trigonal InY2N3 (P-3m1), at the lattice parameters of Sc2InN3 / DFT-PBE / frequency of the lowest Γ-point optical mode (negative values denote imaginary frequencies): 133.2 cm⁻¹ / mean high-frequency relative permittivity: 8.935 / n∞ (orientational average): 2.989
full-Heusler SnCo2Ti, uniaxially strained by -1% along [110] / DFT-PBEsol / total magnetic moment per atom: 0.5 μB per atom [experiment: unstrained SnCo2Ti (full Heusler, Fm-3m): saturation moment per atom = 0.49 μB]
orthorhombic Mo3WSe8 (Pmm2), under biaxial strain of +0.75% in the (010) plane / r2SCAN+rVV10 / cell volume per atom: 21 Å3/atom
tetragonal Ga2YLaO6 (P4/mmm) / MACE-MPA-0 (machine-learned potential) / G_VRH: 93.66 GPa / E_VRH: 240.8 GPa / C11: 305.9 GPa / C12: 128.4 GPa / C13: 124.5 GPa / C33: 317.8 GPa
BN, freestanding sheet / PET-OMat-S+D3(BJ) (machine-learned potential) (remark: without LO-TO splitting) / highest Γ-point phonon frequency: 1348 cm⁻¹
W4S7Se (P3m1), -1% biaxial strain in the (0001) plane / PBE+D3(BJ) / lattice strain perpendicular to the (0001) planes: 0.340 %
trigonal Al4As3Sb (P3m1) / SevenNet-l3i5+D3(BJ) (machine-learned potential) / compression modulus: 64 GPa
ReSeTe, freestanding sheet / RPBE / computed E_gap: 0.0 eV
cubic Mn2Mg2OF6 (Fd-3m) / PBE+U / maximum local spin moment: 4.680 μB
orthorhombic Al2TlKF8 (Cmmm), (001)-plane biaxial strain: +2%, cell clamped out of plane / HSE06@PBE / computed E_gap: 6.4 eV
orthorhombic Zr2YNaO6 (Pmm2) / SevenNet-l3i5 (machine-learned potential) / G_VRH: 14.78 GPa / E_VRH: 41.87 GPa / Poisson's ratio (Hill): 0.417 / longitudinal sound velocity vl (polycrystalline): 4.961 km s⁻¹ / S-wave velocity of the polycrystalline material: 1.875 km s⁻¹ / Debye temperature ΘD from the average sound velocity: 254.5 K
tetragonal AgO (P42/mmc), under biaxial strain of -0.75% in the (001) plane / DFT (LDA) / cell volume per atom: 14 Å3/atom [experiment: unstrained AgO (C2/c): volume = 13.33 Å³/atom (diffraction)]